Calculated properties

PET-MAD-S 1.6 (machine-learned potential) run on NbAs (niobium arsenide) [No. 109], biaxially strained by +1.2% in the (100) plane (remark: without LO-TO splitting) finished: top zone-centre optical mode = 266 1/cm [experimental value: unstrained NbAs (body-centred tetragonal, non-centrosymmetric (C4v), I41md): highest zone-centre phonon = 275 cm⁻¹ (single crystal, 300 K, Raman spectroscopy)]
r2SCAN meta-GGA run on InAl₃NSb₃ [No. 160] finished: lowest zone-center optical phonon frequency (negative if imaginary) = 36.89 1/cm
r2SCAN+rVV10 run on MoS₂ (molybdenum disulfide) [No. 166] finished: density of states within about 0.4 eV of the Fermi energy = 0.441 states/eV per atom, ω_max(Γ) of the simulation cell = 401.2 1/cm
r2SCAN meta-GGA run on SnGe [Imm2] finished: V/N = 28.7 Å³ per atom
r2SCAN meta-GGA run on MgHg₂Zn₄O₇ [No. 160] finished: formation energy from the elements = -1.36 eV per atom
PBE0 run on InGaSbAs [No. 9] finished: calculated band-gap energy = 1.05 eV
HISS+SOC run on W6PtGa [Pm-3] finished: calculated band-gap energy = 0.00 eV
DFT (PBEsol) run on FeB-type hafnium monoboride (remark: without LO-TO splitting) finished: top zone-centre optical mode = 663 1/cm
HSE12s run on Mg2RuGa [P63/mmc] finished: calculated band-gap energy = 0.00 eV
PET-OMAD-S+D3(BJ) (machine-learned potential) run on W₂Mo₂S₇Se [No. 156], biaxially strained by +1.5% in the (0001) plane finished: E(ε) − E(0) = 6.937 meV/atom, mean in-plane stress (negative in compression) = 4.321 GPa
DFT (PBEsol) run on ZnIn₂TiO₆ [No. 146], -4.5% strain applied along the [0001] axis finished: εs = 20.7
HSE06 hybrid DFT run on Rb₂SnH₆ [No. 164] finished: Debye temperature from elastic constants = 224.7 K
r2SCAN meta-GGA run on Mo2Ir [I4/mmm] finished: formation energy from the elements = -0.12 eV per atom
SevenNet-l3i5 (machine-learned potential) run on TiV₄W [No. 216], biaxially strained by +1% in the (001) plane finished: V/N = 14.8 Å³ per atom
r2SCAN meta-GGA run on ZnMnF₆ [No. 148], constrained to the ZnIrF₆ lattice (remark: without LO-TO splitting) finished: top zone-centre optical mode = 624 1/cm
DFT-LDA run on RhGeO₄ [No. 65], +2% strain applied along the [010] axis finished: lowest zone-center optical phonon frequency (negative if imaginary) = 106.5 1/cm
HSE06 hybrid DFT run on TiVGaAl [Pmmm] finished: density of states within about 0.2 eV of the Fermi energy = 0.420 states/eV per atom, average vF = 5.406 10⁵ m/s, isotropic shear modulus μ (Hill approximation) = 77.28 GPa, polycrystalline Young's modulus (Hill) = 195.8 GPa, ν_VRH = 0.267, longitudinal acoustic velocity (polycrystalline average) = 6.641 km s⁻¹
optB88-vdW run on wurtzite ZnTe [P63mc], +0.75% biaxial strain in the (10-10) plane finished: V/N = 30.3 Å³ per atom [experimental value: unstrained ZnTe (P63mc): volume = 27.59 Å³/atom (diffraction)]
GLLB-SC run on ScAlN2 [P3m1], at 2.5 GPa finished: calculated band-gap energy = 5.52 eV
rSCAN run on ZrSHBr [No. 8] finished: calculated band-gap energy = 2.35 eV
r2SCAN+rVV10 run on MnPd₃ [No. 166] finished: magnetic moment per atom = 1.21 μB per atom
DFT (PBEsol) run on VFe₂Ni [No. 166] finished: formation energy from the elements = 0.06 eV per atom
HSE03 run on Re₄CoNiSn₆ [No. 71] finished: calculated band-gap energy = 0.00 eV
r2SCAN meta-GGA run on Ba₂ZrNbO₆ [No. 225] finished: V/N = 14.3 Å³ per atom